Q: What does r2SCAN give for orthorhombic HfZr2TiN4 [Pmm2, no. 25] (+1% isotropic strain within the (001) plane)?
A: The lattice constant a is 3.151 Å, the lattice constant b is 5.438 Å, the lattice constant c is 5.368 Å, the density is 8.390 g/cm³, the mean distance to the nearest neighbour is 2.226 Å and the shortest distance from N to its first shell of neighbours is 2.198 Å.

Q: What does PBEsol give for cubic TiCo [Pm-3m, no. 221] (pressure: 8 GPa)?
A: The lattice constant a is 2.897 Å, the density is 7.294 g/cm³, the mean distance to the nearest neighbour is 2.509 Å, the shortest distance from Ti to its first shell of neighbours is 2.509 Å, the longest distance from Ti to its first shell of neighbours is 2.509 Å and the change in volume is -3.892 %.
As measured, TiCo (A2, Pm-3m) at ambient pressure has a = 2.99 Å (probably ordered as B2 type).

Task: estimate the PBE+D3(BJ) result for tetragonal WS3 [P-421m, no. 113] (pressure: 0.5 GPa).
Answer: lattice constant a 11.12 Å, lattice constant c 3.711 Å, density 4.057 g/cm³, mean distance to the nearest neighbour 2.174 Å, shortest distance from S to its first shell of neighbours 2.130 Å and longest distance from S to its first shell of neighbours 2.306 Å

Task: estimate the PBEsol result for cubic FePtPd2 [Fm-3m, no. 225] (pressure: 2 GPa).
Answer: lattice constant a 6.101 Å, density 13.56 g/cm³, mean distance to the nearest neighbour 2.642 Å, shortest distance from Fe to its first shell of neighbours 2.642 Å, longest distance from Fe to its first shell of neighbours 2.642 Å and change in volume -0.943 %

Q: What does rVV10 give for monoclinic AsP3 [Cm, no. 8]?
A: The lattice constant a is 10.87 Å, the lattice constant b is 3.448 Å, the lattice constant c is 4.588 Å, the density is 3.244 g/cm³, the mean distance to the nearest neighbour is 2.294 Å and the β of the conventional cell is 92.24 °.

Q: What does r2SCAN+D3(BJ) give for hexagonal WSnS4 [P-6m2, no. 187]?
A: The lattice constant a is 3.366 Å, the lattice constant c is 12.28 Å, the density is 5.936 g/cm³ and the mean distance to the nearest neighbour is 2.494 Å.

Task: estimate the PBE result for cubic AlSb.
Answer: lattice constant a 6.232 Å, density 4.082 g/cm³, mean distance to the nearest neighbour 2.699 Å and shortest distance from Al to another atom 2.699 Å
Experiment gives AlSb (F-43m) a = 6.13 Å (zincblende, 293 K) and a density of 4.2775 g/cm³ (zinc blende, 300 K, X-ray density).

Q: What does r2SCAN+D3(BJ) give for rhombohedral InBN2 [R3, no. 146] (pressure: 2.5 GPa)?
A: The lattice constant a is 5.093 Å, the lattice constant c is 19.00 Å, the density is 5.379 g/cm³, the mean distance to the nearest neighbour is 1.625 Å, the shortest distance from N to its first shell of neighbours is 1.410 Å and the longest distance from N to its first shell of neighbours is 1.543 Å.

Task: estimate the PBE result for hexagonal ScCo4Si [P-6m2, no. 187] (-2.4% isotropic strain within the (0001) plane).
Answer: lattice constant a 4.771 Å, lattice constant c 3.859 Å, density 6.741 g/cm³, mean distance to the nearest neighbour 2.434 Å, shortest distance from Co to its first shell of neighbours 2.370 Å and longest distance from Co to its first shell of neighbours 2.387 Å

Task: estimate the PBEsol result for monoclinic In3Ga2N5 [Cm, no. 8] ([010] axis strained uniaxially by +1.5%).
Answer: lattice constant a 11.26 Å, lattice constant b 3.424 Å, lattice constant c 8.282 Å, density 6.662 g/cm³, mean distance to the nearest neighbour 2.010 Å and shortest distance from In to its first shell of neighbours 2.138 Å

Task: estimate the PBEsol result for tetragonal La3FeAl2O9 [P4/mmm, no. 123].
Answer: lattice constant a 3.785 Å, lattice constant c 11.41 Å, density 6.808 g/cm³, mean distance to the nearest neighbour 2.046 Å, shortest distance from Fe to its first shell of neighbours 1.893 Å and longest distance from Fe to its first shell of neighbours 1.939 Å

Task: estimate the PBEsol result for HfCoNiSi2 [I-4m2] (-2.4% biaxial strain in the (001) plane).
Answer: lattice constant a 3.602 Å, lattice constant c 9.904 Å, density 9.104 g/cm³, mean distance to the nearest neighbour 2.347 Å, shortest distance from Co to its first shell of neighbours 2.235 Å and longest distance from Co to its first shell of neighbours 2.235 Å

Q: What does r2SCAN give for tetragonal Hf4CN3 [I4/mmm, no. 139] (pressure: 12 GPa)?
A: The lattice constant a is 4.479 Å, the lattice constant c is 8.987 Å, the density is 14.15 g/cm³, the mean distance to the nearest neighbour is 2.227 Å, the shortest distance from Hf to its first shell of neighbours is 2.205 Å and the longest distance from Hf to its first shell of neighbours is 2.288 Å.

Q: What does rev-vdW-DF2 give for hexagonal WReSe4 [P-6m2, no. 187]?
A: The lattice constant a is 3.306 Å, the lattice constant c is 12.93 Å, the density is 9.304 g/cm³ and the mean distance to the nearest neighbour is 2.540 Å.

Task: estimate the PBEsol result for trigonal In2GaSbAs2 [P3m1, no. 156] ([0001] axis strained uniaxially by +0.8%).
Answer: lattice constant a 4.300 Å, lattice constant c 10.72 Å, density 5.525 g/cm³, mean distance to the nearest neighbour 2.620 Å, shortest distance from As to its first shell of neighbours 2.582 Å and longest distance from As to its first shell of neighbours 2.657 Å

Q: What does PBE give for monoclinic Ni3Sn2Sb2 [C2/m, no. 12] ([001] axis strained uniaxially by -0.5%)?
A: The lattice constant a is 12.34 Å, the lattice constant b is 4.105 Å, the lattice constant c is 5.278 Å, the density is 8.366 g/cm³, the mean distance to the nearest neighbour is 2.594 Å and the shortest distance from Sb to its first shell of neighbours is 2.538 Å.

Q: What does PBEsol give for Y2ZrO5 [Pnma] (+2% uniaxial strain along [001])?
A: The lattice constant a is 10.55 Å, the lattice constant b is 3.678 Å, the lattice constant c is 11.65 Å, the density is 5.126 g/cm³, the mean distance to the nearest neighbour is 2.120 Å and the shortest distance from O to its first shell of neighbours is 1.953 Å.

Task: estimate the PBE result for WVO4 [Pmn21].
Answer: lattice constant a 2.838 Å, lattice constant b 9.545 Å, lattice constant c 4.792 Å, density 7.643 g/cm³, mean distance to the nearest neighbour 1.937 Å and shortest distance from V to its first shell of neighbours 1.907 Å

Q: What does PBE give for cubic Sr2HfSnO6 [Fm-3m, no. 225]?
A: The lattice constant a is 8.253 Å, the density is 6.717 g/cm³ and the mean distance to the nearest neighbour is 2.230 Å.

Q: What does PBEsol give for Ba3In2O6 [I4/mmm] (+2.4% uniaxial strain along [001])?
A: The lattice constant a is 4.160 Å, the lattice constant c is 22.04 Å, the density is 6.423 g/cm³, the mean distance to the nearest neighbour is 2.260 Å, the shortest distance from In to its first shell of neighbours is 2.093 Å and the longest distance from In to its first shell of neighbours is 2.124 Å.
When unstrained Ba3In2O6 (I4/mmm) is measured, a = 4.192, c = 21.689 Å (diffraction).

Task: estimate the PBEsol result for tetragonal LiAgIn2Se4 [I-4, no. 82].
Answer: lattice constant a 6.011 Å, lattice constant c 11.74 Å, density 5.171 g/cm³ and mean distance to the nearest neighbour 2.556 Å

Q: What does PBE give for K3Cl2Br [P-3m1] (-1% biaxial strain in the (0001) plane)?
A: The lattice constant a is 5.393 Å, the lattice constant c is 7.062 Å, the density is 2.503 g/cm³, the mean distance to the nearest neighbour is 3.318 Å, the shortest distance from Br to its first shell of neighbours is 3.375 Å and the longest distance from Br to its first shell of neighbours is 3.531 Å.

Q: What does PBEsol give for La2ZnTiO6 [R-3] (-2% biaxial strain in the (0001) plane)?
A: The lattice constant a is 5.493 Å, the lattice constant c is 13.57 Å, the density is 6.839 g/cm³, the mean distance to the nearest neighbour is 2.027 Å, the shortest distance from Zn to its first shell of neighbours is 2.045 Å and the longest distance from Zn to its first shell of neighbours is 2.045 Å.

Task: estimate the PBE+U result for rhombohedral EuOs12C6 [R-3m, no. 166].
Answer: lattice constant a 10.03 Å and lattice constant c 8.406 Å